Simulation summary

Task: estimate the PET-OMAD-S (machine-learned potential) result for Sn4ZnTe5 (space group I4/mmm).
Answer: lowest optical-branch frequency at the BZ center (negative for an imaginary mode) -74.41 1/cm

Q: What does AM05 give for Sb2V2P3Cl3 (space group Pmm2) (at 2 GPa)?
A: The DOS near EF (about ±0.2 eV) is 0.763 states/eV per atom, the spin polarization around the Fermi energy is 24.73 % and the largest on-site spin moment is 1.646 μ_B.

Task: estimate the SevenNet-l3i5 (machine-learned potential) result for GdRuNiSi2 (space group I-4m2).
Answer: formation enthalpy -0.9 eV/atom

Task: estimate the DFT-LDA result for PbSnO3 (space group Amm2).
Answer: computed minimum direct band gap 2.103 eV
In the lab, PbSnO3 (Fd-3m) shows a band gap of 2.8 eV (powder, UV-vis diffuse reflectance).

Task: estimate the PET-OMat-S (machine-learned potential) result for AuCdSn2 (space group P-3m1).
Answer: lowest optical-branch frequency at the BZ center (negative for an imaginary mode) 40.89 1/cm

Q: What does WC give for CuAu-ordered GaAlN2 (+3% shear strain between [110] and [001])?
A: The strain energy per atom is 4.940 meV atom⁻¹ and the shearing stress (τ) is 4.785 GPa.

Q: What does HSE06@PBE give for a sheet of ZrPtS2Se2 (+4.5% uniaxial strain along a shortest lattice vector, other dimensions held)?
A: The computed minimum direct band gap is 1.786 eV.

Task: estimate the r2SCAN+D3(BJ) result for 2H-SnS2 (space group P-3m1) (+1% uniaxial strain along [1-100]).
Answer: computed band gap 1.7 eV
Experimentally, SnS2 (P-3m1) has a band gap of 2.28 eV (single crystal, p-type, halogen-free vapor transport, 5% excess sulfur).

Q: What does revPBE give for Ba2TiPbO6 (space group P4/mmm) (remark: doubtful)?
A: The DOS near EF (about ±0.2 eV) is 0.032 states/eV per atom.

Task: estimate the rev-vdW-DF2 result for HfPtSe4 (space group C2/m) (-0.8% biaxial strain in the (100) plane).
Answer: average volume per atom 23 Å^3/atom

Task: estimate the GGA-PBE result for CuScO2 (space group P4/mmm).
Answer: density ρ 5.465 g/cm³, avg. NN distance rNN 2.051 Å, lattice parameter a 3.868 Å, lattice parameter c 2.854 Å and average Sc-site bond length (4 nearest neighbors) 2.403 Å

Q: What does r²SCAN give for CsRbAl2BrCl5 (space group Imm2) (remark: doubtful: it includes the strain energy of another functional's geometry)?
A: The formation enthalpy is -1.7 eV/atom.

Task: estimate the GGA-PBEsol result for Cd2AsCl (space group R3m) (-2.4% biaxial strain in the (0001) plane).
Answer: strain energy per atom 11.05 meV atom⁻¹ and average in-plane stress (σxx + σyy)/2 (tensile > 0) -2.455 GPa

Task: estimate the r²SCAN result for SnSi2CGe2 (space group P3m1) (at 10 GPa).
Answer: DOS near EF (about ±0.4 eV) 0.118 states/eV per atom

Task: estimate the GW (G0W0@PBE) result for orthorhombic Ca2Si (space group Pnma).
Answer: computed minimum direct band gap 0.611 eV
Experimentally, it has a band gap of 0.9 eV (298 K).

Task: estimate the GW (G0W0@PBE) result for 2H-CuInO2 (space group P63/mmc) (+3.6% shear strain between [11-20] and [0001]).
Answer: computed minimum direct band gap 1.641 eV

Q: What does optB88-vdW give for 2H-VTe2 (space group P63/mmc)?
A: The magnetic moment is 0.3 μ_B/atom.

Q: What does GGA-PBE give for VNbC2 (space group P4/mmm)?
A: The lowest optical-branch frequency at the BZ center (negative for an imaginary mode) is 219.2 1/cm.

Task: estimate the GGA-PBE result for GeSi3 (space group P-4m2).
Answer: computed minimum direct band gap 0.636 eV

Q: What does DFT-LDA give for LiCuCl2 (space group R-3m)?
A: The average electron effective mass is 0.37 m_0.

Q: What does PBE0@PBE give for SiSn (space group C2/c)?
A: The computed band gap is 1.3 eV.

Q: What does HSE give for a two-dimensional (2D) nanosheet of GeSe2 (+0.8% biaxial strain in its plane)?
A: The electron affinity χ is 5.6 eV.

Task: estimate the GGA-PBEsol result for CsAlF4 (space group I-4m2).
Answer: average volume per atom 19 Å^3/atom
As measured, CsAlF4 (P-62m) has a volume of 16.12 Å³/atom (diffraction).

Task: estimate the rev-vdW-DF2 result for ScGe2SbTe5 (space group P3m1) (-1.5% biaxial strain in the (0001) plane).
Answer: lattice parameter a 4.151 Å, lattice parameter c 17.27 Å, density ρ 6.122 g/cm³, avg. NN distance rNN 2.916 Å, smallest first-neighbour distance of germanium 2.889 Å and longest Ge–neighbour distance in the first coordination sphere 3.078 Å